Within DFT-r2SCAN, the (10-14) surface of α-LiGaO2 (R-3m) is found to have an ionization energy of 6.0 eV.

Within r2SCAN+rVV10, orthorhombic GeSe(100) is found to have an ionization energy of 5.0 eV. In experiments on it, the ionisation energy is 5.12 eV (orthorhombic layered, (100) face, UPS).